Simulation summary

Crystal; Space group; System; experiment; Functional; Remark; Result
HfNbTiGeO₈; P222; -; -; r²SCAN; doubtful: it includes the strain energy of another functional's geometry; formation energy -2.9 eV per atom
hcp Ir; P63/mmc; Au substituting for Ir, 1 in 36; -; r²SCAN; doubtful: it includes the strain energy of another functional's geometry; substitution energy 1.4 eV
HgZnSeTe; P3m1; -; -; PBE+D3(BJ); -; bulk modulus 53 GPa
LaYV₂O₈; I4̄m2; (1 0 0) surface plane, thickness t = 7.3 Å; -; GGA-PBEsol; -; "mean distance to the nearest neighbour 1.804 Å; distance between the film's outermost nuclei 6.298 Å; shortest distance between two atoms 1.649 Å"
α-Ti; P6₃/mmc; neutral vacancy (VTi), 36-atom supercell; -; GGA-PBEsol; -; "mean outward shift of the defect site's first shell of neighbours -0.018 Å; largest shift of a host atom 0.046 Å"
CoNiGeSi; Pmc21; (010) surface, 11.6 Å film; -; r²SCAN; -; work function 4.4 eV
ordered Ga₀.₈Al₀.₂P; Imm2; (1 0 0) surface plane, thickness t = 5.8 Å; -; PBE+D4; doubtful: it includes the strain energy of another functional's geometry; surface energy 1.1 J/m²
Ge₂SbGaTe₅; P3m1; neutral Ge on the Te site (GeTe) (next to 3 Sb), 36-atom supercell; -; LDA; -; density of states within about 0.4 eV of the Fermi level 0.364 states/eV per atom
MgAl₂; P3̄m1; (0001) surface plane, thickness t = 21.5 Å; -; EAM (force field); -; surface energy 0.6 J/m²
MgO; Fm-3m; (001) surface, 12.7 Å film; bulk MgO (Fm-3m): band gap = 7.77 eV; HSEsol; -; calculated smallest direct gap 5.007 eV
ordered In₀.₅Al₀.₅Sb; P3m1; (112̄0) surface plane, thickness t = 8.9 Å; -; HSE06@PBE; -; calculated smallest direct gap 1.848 eV
TiWC; P3m1; (11-20) surface, 7.5 Å film; -; GGA-PBE; -; work function 3.7 eV
HfPdBi; I4mm; (110) surface, 14.3 Å film; -; GGA-PBEsol; -; density of states within about 0.2 eV of the Fermi level 0.727 states/eV per atom
alpha-GeSe; Pnma; sheet, 2 layers; GeSe (orthorhombic (GeS-type, Pnma)): ionisation energy = 5.47 eV (photoemission); LDA; -; ionization potential 4.8 eV
CoNiAl₅; Cm; -; -; GGA-PBE; -; density of states within about 0.2 eV of the Fermi level 0.519 states/eV per atom
Nb₄C₃N; Pm3̄m; -; -; MACE-MPA-0 (machine-learned potential); -; volume 11 Å³ per atom